According to r2SCAN+rVV10, ZnNiBr4 in Cmcm has a bulk elastic modulus of 36 GPa.
According to HSEsol, HgIn3Ge3TaO14 in R-3m has a net magnetization of 0.00 μB per atom.
According to DFT (r2SCAN), the (110) face of Li-Pt-Sn compound LiPt4Sn7 in P-43m has a surface energy σ of 0.77 J/m^2.
At the DFT (r2SCAN) level, the (001) face of ReMnB4 (rhenium manganese boride) in Pmma shows a vacuum work function of 4.45 eV.
As measured, BaHgS2 (Pmc21) has a volume of 27.86 Å³/atom (296 K, diffraction). At the r2SCAN+rVV10 level, BaHgS2 (barium mercury sulfide) in Pmc2_1 shows a volume per atom of 27.8 Å³ per atom.
According to DFT (r2SCAN), ordered Na0.5Li0.5ZnAs in I-42d has a formation energy from the elements of -0.50 eV atom⁻¹.
At the hybrid DFT (HSE06) level, SrB4O7 in Pmn2_1 shows a minimum direct CB1–CB2 splitting near the CBM (HSE06, up to 5 eV) of 0.25 eV.
At the DFT (r2SCAN) level, BeHf5N3 (beryllium hafnium nitride) in P3m1 shows a bulk elastic modulus of 193 GPa.
At the DFT (r2SCAN) level, LaPrF6 (lanthanum praseodymium fluoride) in P321 (remark: 4f moments left out) shows a net magnetization of 0.00 μB per atom.
According to DFT (r2SCAN), Ni8GaAl in P4/mmm has a density of 8.60 g/cm3, an E_hull (compound itself excluded from the hull) of 7 meV per atom, a cohesive energy of the solid of 4.64 eV atom⁻¹ and a Fermi-level density of states of 0.68 per eV per atom.
According to DFT (r2SCAN), PbSiO3(010) in P2/c has a surface energy σ of 0.50 J/m^2.
According to r2SCAN+rVV10, Tl2Nb2O7 pyrochlore has a formation energy from the elements of -2.17 eV atom⁻¹.
According to r2SCAN+rVV10, OsSbS in P2_1/c has a bulk elastic modulus of 165 GPa.
According to DFT (r2SCAN), Zr2Ni3Si (zirconium nickel silicide) in P6_3/mmc has a majority-minus-minority spin polarisation of the current of 0.00 %, a minimum plasma energy ħω_p over all directions of 2.45 eV, a highest Drude plasma frequency along any direction of 2.69 eV, a bulk resistivity times mean free path, ρ0λ of 17.6 10⁻¹⁶ Ω m², a resistivity–mean free path product along the most favorable axis of 15.5 10⁻¹⁶ Ω m² and a product of bulk resistivity and mean free path along the least favourable axis of 24.0 10⁻¹⁶ Ω m².
According to DFT (r2SCAN), the (310) face of Zr-Al compound Zr3Al in Pm-3n has a vacuum work function of 3.69 eV.
At the hybrid DFT (HSE06) level, Mg6CoO7 (magnesium cobalt oxide) in R-3 shows an ε∞ of 3.19, a lowest optical phonon frequency ω_opt(Γ) of 224 cm-1 and a maximum phonon frequency ω_max at Γ (with NAC) of 703 cm-1.
At the the Hubbard-I limit (on PBEsol, with multiplets scaled to measurement) level, Sm6Ge2RuS14 in P3 shows a valency of the f-element ion within the Hubbard-I approximation of 3 and an energy to transfer an electron from the valence band to the f shell (Hubbard-I) of 2.1 eV.
According to DFT (r2SCAN), CoTe in R3m has a bulk elastic modulus of 58 GPa.
According to r2SCAN+rVV10, KCu9 in P-3 has a density of 6.16 g/cm3, an E_hull (compound itself excluded from the hull) of 81 meV per atom, a cohesive energy of the solid of 3.73 eV atom⁻¹ and a Fermi-level density of states of 0.31 per eV per atom.
According to r2SCAN+rVV10, PdSnTe3 (palladium tin telluride) in R-3m has a bulk elastic modulus of 41 GPa.
At the DFT (r2SCAN) level, Be4Se3S in Pmn21 shows a volume per atom of 16.5 Å³ per atom.
According to DFT (r2SCAN), Sc2CO in P-6m2 has a net magnetization of 0.00 μB per atom.
At the DFT (r2SCAN) level, LiMnPd14S16 (lithium manganese palladium sulfide) in C2 shows a shear modulus μ of 31 GPa and an elastic modulus of 84 GPa.
Experimentally, In0.2Al0.8N (alloy, P63mc) has a band gap of 4.44 eV (film, in the basal plane, 300 K, spectroscopic ellipsometry). At the hybrid DFT (HSE06) level, ordered In0.2Al0.8N in Cmc2_1 shows a computed Eg^dir of 4.17 eV, a computed band gap including spin-orbit coupling of 4.17 eV, a density of 4.33 g/cm3 and an E_hull (compound itself excluded from the hull) of 39 meV per atom.
According to r2SCAN+rVV10, Cu3Be2B3Te8 in P222_1 has a density of 6.03 g/cm3, an E_hull (compound itself excluded from the hull) of 118 meV per atom and a cohesive energy of the solid of 3.70 eV atom⁻¹.
At the DFT (r2SCAN) level, the Mg-Rh-Ir-Cu compound Mg14Rh6IrCu21 in R-3 shows a shear modulus μ of 49 GPa and an elastic modulus of 129 GPa.
At the DD-RSH-CAM level, T2-MgAl2C2 in P-3m1 shows a computed band gap Eg of 2.63 eV.
At the hybrid DFT (HSE06) level, Cs2MgS3 (cesium magnesium sulfide) in P-1 shows a computed Eg^dir of 3.50 eV.
At the r2SCAN+rVV10 level, Cs2CdO2 (cesium cadmium oxide) in I4/mmm shows a density of 4.97 g/cm3, an E_hull (compound itself excluded from the hull) of 65 meV per atom and a cohesive energy of the solid of 2.95 eV atom⁻¹.
According to optB88-vdW, LaBi6SbS12 in P2_1/m has a formation energy from the elements of -0.65 eV atom⁻¹.
At the DFT (r2SCAN) level, ordered K0.5Li0.5Pt2Al4 in R-3m shows a formation energy from the elements of -0.84 eV atom⁻¹.
According to r2SCAN+rVV10, Ta8BiTe (tantalum bismuth telluride) in I4mm has a formation energy from the elements of -0.06 eV atom⁻¹.